DFT results

- 2H-CuInO2 (space group P63/mmc): PET-OMAD-S+D3(BJ) (machine-learned potential) volume per atom 13.4 A^3/atom; vs experimental value: CuInO2 (R-3m): volume 13.60 Å³/atom (diffraction)